Computed values

Within HSE06, tetragonal Ag2CdSiS4 (I-42m) is found to have a computed Eg of 2.15 eV. Experiment gives Ag2CdSiS4 (Pmn21) a band gap of 2.56 eV (powder, diffuse reflectance). Within r2SCAN, tetragonal SrAg5Bi3 (P4/nmm) is found to have a formation energy per atom of -0.14 eV/atom. Within r2SCAN+U+rVV10, triclinic CrRuSbO7 (P1) (remark: the magnetic order is undecided) is found to have a site magnetic moment (max.) of 2.43 μB, a saturation magnetic polarisation Js of 0.07 T and a magnitude of the spin polarization at the Fermi level of 23 %. GeS4 (P21/c) was studied in r2SCAN+rVV10, where its formation energy per atom equals -0.23 eV/atom.